Computed values

rutile PtO2 by r2SCAN -> density of states N(E) averaged over approximately EF ± 0.2 eV 0.348 states/eV per atom
InAuPdCu [P3m1] by PBE -> density of states N(E) averaged over approximately EF ± 0.2 eV 0.335 states/eV per atom, average Fermi velocity 8.036 10⁵ m/s
Ta [Im-3m] by PW91 -> density of states N(E) averaged over approximately EF ± 0.2 eV 1.312 states/eV per atom, average Fermi velocity 6.136 10⁵ m/s
LaRu2Si2 [I4/mmm] by PBE -> density of states N(E) averaged over approximately EF ± 0.2 eV 0.464 states/eV per atom
MgCuP [P6_3/mmc] by PBE -> density of states N(E) averaged over approximately EF ± 0.2 eV 0.115 states/eV per atom
MoP [P-6m2], at 4 GPa by WC -> density of states N(E) averaged over approximately EF ± 0.2 eV 0.373 states/eV per atom, average Fermi velocity 6.426 10⁵ m/s
TaNb2 [Fd-3m] by WC -> density of states N(E) averaged over approximately EF ± 0.2 eV 0.750 states/eV per atom
Al [Fm-3m] by r2SCAN -> density of states N(E) averaged over approximately EF ± 0.2 eV 0.349 states/eV per atom, average Fermi velocity 15.40 10⁵ m/s, Drude plasma energy ħω_p averaged over directions 12.37 eV, ρ × λ (directional average) 5.344 10⁻¹⁶ Ω m²; vs measured: plasma energy = 15.2 eV (from fit of measured dielectric function to free-electron model, optical), product of resistivity and mean free path = 7.6 10⁻¹⁶ Ω m² (single crystal, by Fuchs' model, residual resistivity against thickness)
B20 PtAl [P2_13] by PBE -> density of states N(E) averaged over approximately EF ± 0.2 eV 0.167 states/eV per atom
ScAuGe [P6_3mc], external pressure of 10 GPa by r2SCAN (remark: doubtful) -> density of states N(E) averaged over approximately EF ± 0.2 eV 0.145 states/eV per atom
BaGe [Cmcm] by PBE -> density of states N(E) averaged over approximately EF ± 0.2 eV 0.312 states/eV per atom, average Fermi velocity 3.517 10⁵ m/s
CsCl-type RhIn [Pm-3m] by LDA -> density of states N(E) averaged over approximately EF ± 0.2 eV 0.560 states/eV per atom, average Fermi velocity 3.820 10⁵ m/s
TaIr2Al [P4/mmm] by PBE -> density of states N(E) averaged over approximately EF ± 0.2 eV 0.416 states/eV per atom, average Fermi velocity 7.137 10⁵ m/s
PdCuSn2 [P-3m1] by LDA -> density of states N(E) averaged over approximately EF ± 0.2 eV 0.335 states/eV per atom, average Fermi velocity 10.18 10⁵ m/s
Ti2Ag [I4/mmm] by PBE -> density of states N(E) averaged over approximately EF ± 0.2 eV 0.762 states/eV per atom, average Fermi velocity 3.140 10⁵ m/s
InTe [Fm-3m], at 2 GPa by r2SCAN -> density of states N(E) averaged over approximately EF ± 0.2 eV 0.449 states/eV per atom, average Fermi velocity 10.02 10⁵ m/s, Drude plasma energy ħω_p averaged over directions 6.872 eV, ρ × λ (directional average) 11.82 10⁻¹⁶ Ω m²
InCu2Sb [P-6m2] by r2SCAN -> density of states N(E) averaged over approximately EF ± 0.2 eV 0.286 states/eV per atom, average Fermi velocity 10.19 10⁵ m/s, Drude plasma energy ħω_p averaged over directions 6.854 eV, unscreened plasma energy in the basal plane 7.289 eV, c-axis Drude plasma frequency 5.888 eV, ρ × λ (directional average) 11.85 10⁻¹⁶ Ω m²
hcp Mg [P6_3/mmc] by PBE -> density of states N(E) averaged over approximately EF ± 0.2 eV 0.383 states/eV per atom, average Fermi velocity 10.40 10⁵ m/s, Hill-averaged shear modulus GH 19.02 GPa, polycrystalline Young's modulus (Hill) 48.56 GPa, stiffness matrix element C11 63.24 GPa, stiffness matrix element C12 26.50 GPa; vs measured: shear modulus = 17 GPa (hcp), Young's modulus = 44.8 GPa (298 K), C11 = 59.5 GPa (hexagonal, single crystal, 298 K), C12 = 26.2 GPa (hcp, single crystal, 298 K)
RuO2 [P4_2/mnm] by PBE+SOC -> density of states N(E) averaged over approximately EF ± 0.2 eV 0.556 states/eV per atom
CaNi2Si2 [I4/mmm] by PBEsol -> density of states N(E) averaged over approximately EF ± 0.2 eV 0.579 states/eV per atom, Hill-averaged shear modulus GH 58.20 GPa, polycrystalline Young's modulus (Hill) 149.4 GPa, stiffness matrix element C11 200.4 GPa, stiffness matrix element C12 52.46 GPa, stiffness matrix element C13 86.98 GPa
fcc Cu, (001) in-plane biaxial strain of -1.6% by WC -> density of states N(E) averaged over approximately EF ± 0.2 eV 0.296 states/eV per atom, average Fermi velocity 10.92 10⁵ m/s, Drude plasma energy ħω_p averaged over directions 9.142 eV, unscreened plasma energy in the basal plane 9.130 eV, c-axis Drude plasma frequency 9.168 eV, ρ × λ (directional average) 6.454 10⁻¹⁶ Ω m²; vs measured: unstrained Cu (Fm-3m): plasma energy = 9.3 eV (bulk, Drude parameter), plasma energy = 9 eV (approximate, Drude plasma energy)
TaNbRu2 [P4/mmm] by PBE -> density of states N(E) averaged over approximately EF ± 0.2 eV 0.892 states/eV per atom, average Fermi velocity 3.878 10⁵ m/s
TiW3Al2C2 [P3m1] by r2SCAN -> density of states N(E) averaged over approximately EF ± 0.2 eV 0.404 states/eV per atom, Hill-averaged shear modulus GH 118.7 GPa, polycrystalline Young's modulus (Hill) 297.4 GPa, stiffness matrix element C11 325.2 GPa, stiffness matrix element C12 83.36 GPa, stiffness matrix element C13 167.7 GPa
CrB-type VB by LDA (VWN) -> density of states N(E) averaged over approximately EF ± 0.2 eV 0.301 states/eV per atom, average Fermi velocity 3.898 10⁵ m/s
B2 YZn [Pm-3m], -2% biaxial strain in the (001) plane by PBE -> density of states N(E) averaged over approximately EF ± 0.2 eV 1.121 states/eV per atom, average Fermi velocity 2.856 10⁵ m/s, strain energy Es 5.293 meV/atom, avg. in-plane stress (+ = tension) -1.907 GPa
Zr3CN [R3m] by r2SCAN+D3(BJ)-ATM -> density of states N(E) averaged over approximately EF ± 0.2 eV 0.643 states/eV per atom, Drude plasma energy ħω_p averaged over directions 3.101 eV, unscreened plasma energy in the basal plane 3.305 eV, c-axis Drude plasma frequency 2.647 eV, ρ × λ (directional average) 13.89 10⁻¹⁶ Ω m², in-plane ρ0 × λ (⊥ c) 12.59 10⁻¹⁶ Ω m²
Li5Zr2 [R-3m] by r2SCAN -> density of states N(E) averaged over approximately EF ± 0.2 eV 0.647 states/eV per atom, Hill-averaged shear modulus GH 13.01 GPa, polycrystalline Young's modulus (Hill) 33.17 GPa, stiffness matrix element C11 46.74 GPa, stiffness matrix element C12 14.34 GPa, stiffness matrix element C13 12.32 GPa
PtAl2 [P-3m1] by PW91+SOC -> density of states N(E) averaged over approximately EF ± 0.2 eV 0.336 states/eV per atom, average Fermi velocity 6.881 10⁵ m/s
C15 LaNi2 [Fd-3m] by PBEsol -> density of states N(E) averaged over approximately EF ± 0.2 eV 0.592 states/eV per atom, Drude plasma energy ħω_p averaged over directions 3.694 eV, ρ × λ (directional average) 15.22 10⁻¹⁶ Ω m²
KCu2Se2 [I4/mmm] by LDA -> density of states N(E) averaged over approximately EF ± 0.2 eV 0.497 states/eV per atom
NiAs-type AuSn, (11-20)-plane biaxial strain: +1.6%, cell clamped out of plane by PW91 -> density of states N(E) averaged over approximately EF ± 0.2 eV 0.353 states/eV per atom, average Fermi velocity 11.24 10⁵ m/s, avg. in-plane stress (+ = tension) 2.371 GPa
TiMoCu2 [Pmmm] by vdW-DF2 -> density of states N(E) averaged over approximately EF ± 0.2 eV 1.168 states/eV per atom, average Fermi velocity 3.135 10⁵ m/s